First-principles data

- Ni3SiSn3 (Cm): r²SCAN+rVV10 density of electronic states g(E) within roughly 0.2 eV on either side of the Fermi level 0.371 states/eV per atom
- HfSe8Sn2Zr (C2), -3% biaxial strain in the (010) plane: PBEsol E_strained − E_unstrained 2.526 meV/atom, average of the two in-plane principal stresses (tension taken as positive) -0.428 GPa
- AsBa4Bi2PZn2 (Cm), -1.5% biaxial strain in the (001) plane: PBE (remark: doubtful) harmonic mean of the directional hole effective masses 0.264 m_e
- alpha-lead monoxide: LDA calculated VBM–CBM gap 1.03 eV [experimental value: band gap 1.94 eV (300 K, optical absorption)]
- C2SiW (P3m1): MACE-MPA-0 (machine-learned potential) volume 11.4 A^3/atom
- AlGaInO6Sc (Cm), +1.5% biaxial strain in the (001) plane, other dimensions held: PBEsol conduction-band effective mass 0.31 m_e
- Nb2W (Fmmm), on the lattice of WMo2: PBEsol mean nearest-neighbor separation 2.695 Å, average Nb-site bond length (8 nearest neighbors) 2.726 Å
- CrBr2 (C2/m), at 1.5 GPa: rVV10 (remark: not the ground state) distance from bromine to the furthest atom in its first coordination sphere 2.548 Å, relative volume change -6.061 %
- Mo6AgS8 (R-3): GFN1-xTB (tight binding) volume 19.0 A^3/atom
- Ge4Si3C (Cm): PET-MAD-S 1.6 (machine-learned potential) volume 18.7 A^3/atom
- B1 barium sulphide: HSE06@PBE calculated Eg (direct) 3.254 eV [experimental value: smallest direct gap 3.94 eV (NaCl structure, 2 K, at X)]
- chalcopyrite AGS (I-42d): WC volume 21.3 A^3/atom [experimental value: volume 21.30 Å³/atom (diffraction)]